Simulation summary

In2AlAsSb2 in P3m1 / SevenNet-l3i5+D3(BJ) (machine-learned potential) (remark: without LO-TO splitting) / ω<sub>max</sub>(Γ) 339 cm-1
CoNi<sub>6</sub>Pt in P4/mmm, tetragonal / DFT-PBEsol / average DOS within approximately ±0.2 eV of the Fermi level 1.460 states/eV per atom / electron spin polarization in an energy window around E<sub>F</sub> -71.31 % / maximum local spin moment 1.768 μB
ζ-Nb<sub>2</sub>O<sub>5</sub>, uniaxially strained by +1.6% along [010] / DFT-r2SCAN / atomic volume 12.2 A^3/atom; vs experimental value: unstrained Nb2O5 (C2/c): volume 11.91 Å³/atom (diffraction)
CdP<sub>2</sub>Pb in P-4m2, tetragonal, under 2 GPa / DFT-PBE / lowest zone-center optical phonon frequency (negative if imaginary) 45.59 cm-1
LaO<sub>3</sub>Y in P3m1, trigonal, uniaxially strained by -0.75% along [0001] / SCAN / strain energy E<sub>s</sub> 0.363 meV/atom / uniaxial stress (tension positive) -0.801 GPa
CdSnO3 in C2/m, -1% biaxial strain in the (010) plane / DFT-PBE / atomic volume 14.4 A^3/atom
O<sub>3</sub>SnZn in R32, rhombohedral, under biaxial strain of +2% in the (0001) plane, other dimensions fixed / HSE06@PBE / computed lowest direct band-gap energy E<sub>dir</sub> 2.847 eV; vs experimental value: unstrained O3SnZn (R-3): band gap 3.7 eV (powder, optical absorption)
Hf<sub>3</sub>SSe<sub>7</sub>Zr, isolated sheet / HSE03 / E<sub>vac</sub> − E<sub>VBM</sub> 5.92 eV
CuF<sub>4</sub>Sc in R-3m, rhombohedral, using the CuTlF<sub>4</sub> cell parameters / DFT-PBEsol / mean nearest-neighbor separation 2.158 angstrom / ⟨d⟩ from the Sc site to its 8 NNs 2.252 angstrom
low cristobalite (O<sub>2</sub>Si) / DFT-r2SCAN / a 4.990 angstrom / unit-cell parameter c 6.932 angstrom / crystallographic density D<sub>x</sub> 2.312 g/cm^3 / mean nearest-neighbor separation 1.612 angstrom / min. NN distance for Si 1.612 angstrom; vs experimental value: a = 4.97, c = 6.93 Å (α-cristobalite, 298 K), density 2.26 g/cm³ (cristobalite, X-ray density, phase in fly ash sintered at 1200 C, X-ray diffraction)
C<sub>7</sub>Si in P-43m, cubic / DFT-PBE / crystallographic density D<sub>x</sub> 3.358 g/cm^3 / mean nearest-neighbor separation 1.635 angstrom / a 3.814 angstrom / ⟨d⟩ from the C site to its 4 NNs 1.638 angstrom
Rh3CoO6 in Amm2 / PBE+U / maximum local spin moment 2.660 μB
Er2Fe2GeSe8 in Cmc21 / DFT-PBE / heat of formation -1.03 eV atom⁻¹
O<sub>8</sub>Si<sub>3</sub>Sn in C2/m, monoclinic, C2/m atomic arrangement / DFT-PBEsol / heat of formation -2.44 eV atom⁻¹
SbVNbO6 in P-1 / PBE+U / maximum local spin moment 1.040 μB
Bi<sub>3</sub>In<sub>4</sub>Sb in Pmma, orthorhombic / WC / atomic volume 29.5 A^3/atom
LiPd in P-6m2, hexagonal / DFT-PBEsol / B<sub>0</sub> 93 GPa
Cs2RbMnF7 in P4/mbm / PBE+U / atomic volume 20.5 A^3/atom
AsMgNa in P4/nmm, tetragonal / DFT-PBEsol / lowest zone-center optical phonon frequency (negative if imaginary) 89.50 cm-1
Sb2SSeI2 in Pmn21, -3% biaxial strain in the (001) plane / PBE+D3(BJ) / a 3.960 angstrom / b-axis lattice constant 8.291 angstrom / unit-cell parameter c 10.59 angstrom / crystallographic density D<sub>x</sub> 5.811 g/cm^3 / mean nearest-neighbor separation 2.775 angstrom / shortest I nearest-neighbour distance 3.130 angstrom
Mo<sub>2</sub>Se<sub>8</sub>TaW in P3m1, trigonal / PBE+D3(BJ) / a 3.317 angstrom / unit-cell parameter c 25.39 angstrom / crystallographic density D<sub>x</sub> 8.158 g/cm^3 / mean nearest-neighbor separation 2.547 angstrom / shortest Mo nearest-neighbour distance 2.535 angstrom / d<sub>max</sub> from Mo to its first coordination shell 2.535 angstrom
CdCo<sub>4</sub>CuO<sub>8</sub> in F-43m, cubic / DFT-PBE / atomic volume 10.2 A^3/atom
CdSe<sub>5</sub>Zn<sub>4</sub> in I-4m2, tetragonal, uniaxially strained by -0.8% along [110] / DFT-PBE / computed lowest direct band-gap energy E<sub>dir</sub> 0.908 eV; vs experimental value: Cd0.2Zn0.8Se (alloy, zincblende, F-43m): band gap 2.37 eV (film, 300 K, spectroscopic ellipsometry)
fluorite-type BaCl<sub>2</sub>, uniaxial ε_[001] = +1.5%, ε<sub>⊥</sub> = 0 / DFT-PBE / hole effective mass (harmonic mean over directions) 1.272 m_0 / strain energy E<sub>s</sub> 1.010 meV/atom / uniaxial stress (tension positive) 0.742 GPa
InGaPAs in Pm, -1.5% biaxial strain in the (100) plane / DFT-PBEsol / atomic volume 23.4 A^3/atom
AlB3N4 in Imm2 / HSE03 / computed lowest direct band-gap energy E<sub>dir</sub> 3.985 eV
CdPbS<sub>2</sub> in Amm2, orthorhombic / rev-vdW-DF2 / crystallographic density D<sub>x</sub> 6.670 g/cm^3 / mean nearest-neighbor separation 2.695 angstrom / a 4.115 angstrom / b-axis lattice constant 3.943 angstrom / unit-cell parameter c 11.78 angstrom / ⟨d⟩ from the S site to its 3 NNs 2.802 angstrom
Pb5SSeTe3 in I4mm, -0.8% uniaxial strain along [001] / DFT-PBE / mean ε<sub>trans</sub> 0.067 %
ilmenite-type GeMnO<sub>3</sub> in R-3, rhombohedral / PBE+U / maximum local spin moment 4.498 μB; vs experimental value: ordered moment 4.6 μB (for Mn, 4.2 K, time-of-flight neutron powder diffraction)
diamond cubic Si / GFN1-xTB (tight binding) / empirically predicted hardness H<sub>V</sub> 7.110 GPa / speed of sound (longitudinal, polycrystalline) 8.319 km/s / transverse wave speed c<sub>T</sub> in a polycrystalline solid 4.711 km/s / Θ<sub>D</sub> (elastic) 556.8 K; vs experimental value: microindentation hardness 1150 kgf/mm², longitudinal speed of sound 9.2 km/s, transverse speed of sound 5.39 km/s (single crystal), Debye temperature 645 K (cubic, single crystal)
CsCl-type CuTi, starting from the CsCl-type structure / EAM (force field) / energy relative to the CuPt-type phase -74.54 meV/atom
GaInN<sub>4</sub>Sb<sub>2</sub> in R3m, rhombohedral / PET-OMAD-S (machine-learned potential) (remark: without LO-TO splitting) / ω<sub>max</sub>(Γ) 600 cm-1